DFT results

BaYAg2O5 (P4/mmm), on the lattice of BaYCu2O5 by GGA-PBE -> average nearest-neighbor distance 2.119 Å, mean Ag-site bond distance (CN = 5) 2.005 Å
tetragonal ordered Na<sub>0.8</sub>Li<sub>0.2</sub>F (No. 139) by GGA-PBE -> G<sub>H</sub> 30.93 GPa, Young's modulus (Voigt–Reuss–Hill average) 76.03 GPa, elastic stiffness coefficient c<sub>11</sub> 85.72 GPa, elastic stiffness coefficient c<sub>12</sub> 28.54 GPa, elastic stiffness coefficient c<sub>13</sub> 24.73 GPa
AsVO4 (Cmcm) by r2SCAN+rVV10 (remark: doubtful: it includes the strain energy of another functional's geometry) -> E<sub>f</sub> -1.95 eV atom⁻¹
cubic Al<sub>3</sub>Te<sub>4</sub> (No. 227), constrained to the Ga<sub>3</sub>Te<sub>4</sub> lattice by r²SCAN -> electronic density of states near the Fermi level (within about 0.4 eV) 0.270 states/eV per atom
rhombohedral CSi<sub>11</sub> (No. 146) by PET-OMat-S (machine-learned potential) -> cell volume per atom 18.3 Å³ per atom
tetragonal ZrSrO<sub>3</sub> (No. 140), constrained to the SrTiO<sub>3</sub> lattice by AM05 -> theoretical E<sub>g</sub> 3.94 eV
FeCoNi2 (Pmm2), +1% uniaxial strain along [001] by MACE-MPA-0 (machine-learned potential) -> total energy per atom referenced to zero strain 0.736 meV per atom, σ<sub>uniaxial</sub> (tensile > 0) 2.078 GPa
triclinic SnAuPtGe<sub>7</sub> (No. 1) by TPSS (remark: doubtful) -> electronic density of states near the Fermi level (within about 0.2 eV) 0.332 states/eV per atom
Fe2VAs3O12 (Cmm2) by PBE+U -> cell volume per atom 10.2 Å³ per atom
orthorhombic IrRuO<sub>4</sub> (No. 65), biaxially strained by -2.4% in the (010) plane by LDA -> electronic density of states near the Fermi level (within about 0.2 eV) 0.460 states/eV per atom, total energy per atom referenced to zero strain 31.07 meV per atom, average in-plane normal stress (+ tensile, − compressive) -21.43 GPa
orthorhombic ordered Mg<sub>0.5</sub>Zn<sub>0.5</sub>O (No. 31), +2% biaxial (001) strain at constant perpendicular cell length by GGA-PBE -> theoretical min. direct gap 1.831 eV; vs experiment: Mg0.5Zn0.5O (alloy, P63mc): band gap 4.5 eV (film)
tetragonal Ru<sub>2</sub>LaNaO<sub>6</sub> (No. 123) by SevenNet-l3i5 (machine-learned potential) -> lowest zone-center optical phonon frequency (negative if imaginary) -74.87 1/cm